Calculated properties

Calculations on an iron-on-zinc substitution (FeZn) (site 1 of 3) in Hg₂Zn₃Se₃Te₂ (space group No. 8) (1 in 9) with r2SCAN meta-GGA yield a lattice constant a of 14.20 Å, a lattice constant b of 4.257 Å, a lattice constant c of 10.46 Å, a mean distance from the doped site to its 4 nearest neighbours of 2.584 Å and a change in volume per atom of 0.015 %.
Calculations on an arsenic-on-nitrogen substitution (AsN) (site 4 of 4) in Ga₅Al₂N₇ (space group No. 44) (7.14% As) with r2SCAN meta-GGA yield a lattice constant a of 3.211 Å, a lattice constant b of 22.59 Å, a lattice constant c of 4.522 Å, a mean distance from the doped site to its 4 nearest neighbours of 2.267 Å and a change in volume per atom of 5.572 %.
With r2SCAN meta-GGA, we obtain for a niobium-on-vanadium substitution (Nb_V) in WTiV₂O₈ (space group No. 65) (1 in 4) a lattice constant a of 6.560 Å, a lattice constant b of 6.648 Å, a lattice constant c of 5.933 Å, a mean distance from the doped site to its 6 nearest neighbours of 1.992 Å and a change in volume per atom of 2.885 %.
Calculations on a phosphorus-on-oxygen substitution (PO) (4-fold site) in BaNb₄O₆ (space group No. 65) (1 in 18) with r2SCAN meta-GGA yield a lattice constant a of 6.069 Å, a lattice constant b of 6.052 Å, a lattice constant c of 8.114 Å, a mean distance from the doped site to its 4 nearest neighbours of 2.292 Å and a change in volume per atom of 3.194 %.
Calculations on a zinc-on-indium substitution (ZnIn) in Ba₂Mg₄InGa₃ (space group No. 115) (1 in 4) with r2SCAN meta-GGA yield a lattice constant a of 4.801 Å, a lattice constant c of 11.62 Å, a mean distance from the doped site to its 4 nearest neighbours of 2.758 Å and a change in volume per atom of -0.640 %.
With r2SCAN meta-GGA, we obtain for K₃YV₂O₈ (space group No. 164) a lattice constant a of 5.922 Å and a lattice constant c of 7.526 Å. When K3YV2O8 (P-3m1) is measured, a = 5.889, c = 7.63 Å (293 K, diffraction).
Calculations on Sr₄PdAu₃ (space group No. 25) with r2SCAN meta-GGA yield a lattice constant a of 4.313 Å, a lattice constant b of 4.664 Å, a lattice constant c of 11.54 Å, a density of 7.495 g/cm³, a mean distance to the nearest neighbour of 3.073 Å and a mean distance from Sr to its 7 nearest neighbours of 3.272 Å.
With r2SCAN meta-GGA, we obtain for BaMgPt2In (space group I-4m2) a lattice constant a of 4.426 Å and a lattice constant c of 11.96 Å.
With r2SCAN meta-GGA, we obtain for r-TiAl₂ a lattice constant a of 3.948 Å and a lattice constant c of 24.17 Å. As measured, it has a = 3.976, c = 24.36 Å (HfGa2 type).
With r2SCAN meta-GGA, we obtain for a selenium-on-tellurium substitution (SeTe) in ordered YTe₀.₅S₀.₅ (space group No. 160) (1 in 13) a lattice constant a of 4.022 Å, a lattice constant c of 21.28 Å, a mean distance from the doped site to its 6 nearest neighbours of 3.043 Å and a change in volume per atom of -0.629 %.
With r2SCAN meta-GGA, we obtain for Mg substituting for Pd in PdSe2 (space group Pa-3) (1 in 8) a lattice constant a of 6.272 Å, a mean distance from the doped site to its 6 nearest neighbours of 2.733 Å and a change in volume per atom of 1.685 %.
Calculations on Ga substituting for Ge in Cr3GeC (space group Cmcm) (1 in 6) with DFT (PBEsol) yield a lattice constant a of 2.837 Å, a lattice constant b of 10.10 Å, a lattice constant c of 7.590 Å, a mean distance from the doped site to its 8 nearest neighbours of 2.540 Å and a change in volume per atom of 0.076 %.
With r2SCAN meta-GGA, we obtain for MgYPd₄Sn₂ (space group No. 166) a lattice constant a of 4.627 Å, a lattice constant c of 23.48 Å, a density of 8.883 g/cm³, a mean distance to the nearest neighbour of 2.761 Å and a shortest distance between two atoms of 2.653 Å.
With r2SCAN meta-GGA, we obtain for CoNiAl6 (space group R3m) a lattice constant a of 2.766 Å, a lattice constant c of 52.01 Å, a density of 4.041 g/cm³, a mean distance to the nearest neighbour of 2.615 Å and a shortest distance between two atoms of 2.437 Å.
With DFT (PBEsol), we obtain for Fe₂Pt₂Ni₃ (space group No. 12) a lattice constant a of 8.178 Å, a lattice constant b of 3.618 Å, a lattice constant c of 5.792 Å, a density of 13.26 g/cm³, a mean distance to the nearest neighbour of 2.534 Å and a β of the conventional cell of 97.91 °.
With r2SCAN meta-GGA, we obtain for a selenium-on-arsenic substitution (SeAs) in Sr₂SbSnAs (space group No. 2) (1 in 6) a lattice constant a of 4.610 Å, a lattice constant b of 6.967 Å, a lattice constant c of 11.24 Å, a mean distance from the doped site to its 6 nearest neighbours of 3.201 Å and a change in volume per atom of -0.336 %.
With r2SCAN meta-GGA, we obtain for Ba₃MgAg₂ (space group No. 123) a lattice constant a of 4.127 Å, a lattice constant c of 12.90 Å, a density of 4.929 g/cm³, a mean distance to the nearest neighbour of 3.577 Å and a shortest distance between two atoms of 3.527 Å.
Calculations on a nickel-on-iron substitution (NiFe) (site 1 of 2) in Rb₄K₂Fe₂O₅ (space group No. 8) (1 in 4) with r2SCAN meta-GGA yield a lattice constant a of 6.946 Å, a lattice constant b of 11.56 Å, a lattice constant c of 6.867 Å, a mean distance from the doped site to its 3 nearest neighbours of 1.835 Å and a change in volume per atom of -0.920 %.
With r2SCAN meta-GGA, we obtain for a fluorine-on-oxygen substitution (FO) (site 4 of 5) in Y₄HfZrO₁₀ (space group No. 2) (1 in 20) a lattice constant a of 5.482 Å, a lattice constant b of 6.528 Å, a lattice constant c of 7.580 Å, a mean distance from the doped site to its 3 nearest neighbours of 2.318 Å and a change in volume per atom of -0.831 %.
With r2SCAN meta-GGA, we obtain for Hf substituting for Zr in ZrNi2Al5 (space group I4/mmm) (1 in 5) a lattice constant a of 3.994 Å, a lattice constant c of 14.48 Å, a mean distance from the doped site to its 12 nearest neighbours of 2.891 Å and a change in volume per atom of -0.261 %.
With DFT (PBEsol), we obtain for a gallium-on-zinc substitution (GaZn) (site 3 of 3) in Zn₃Mo₂O₉ (space group No. 11) (1 in 6) a lattice constant a of 7.764 Å, a lattice constant b of 7.043 Å, a lattice constant c of 8.489 Å, a mean distance from the doped site to its 5 nearest neighbours of 1.940 Å and a change in volume per atom of -1.552 %.
Calculations on Fe substituting for Zn in wurtzite ZnTe (space group P63mc) (5.56% Fe) with r2SCAN meta-GGA yield a lattice constant a of 4.313 Å, a lattice constant c of 7.101 Å, a mean distance from the doped site to its 4 nearest neighbours of 2.639 Å and a change in volume per atom of 0.037 %.
With r2SCAN meta-GGA, we obtain for MoCr4 (space group I4/m) a lattice constant a of 6.495 Å, a lattice constant c of 2.908 Å, a density of 8.229 g/cm³, a mean distance to the nearest neighbour of 2.487 Å and a shortest distance between two atoms of 2.472 Å.
With r²SCAN+D3(BJ), we obtain for Ta₂NbWS₈ (space group No. 25) a lattice constant a of 3.287 Å, a lattice constant b of 12.25 Å and a lattice constant c of 5.707 Å.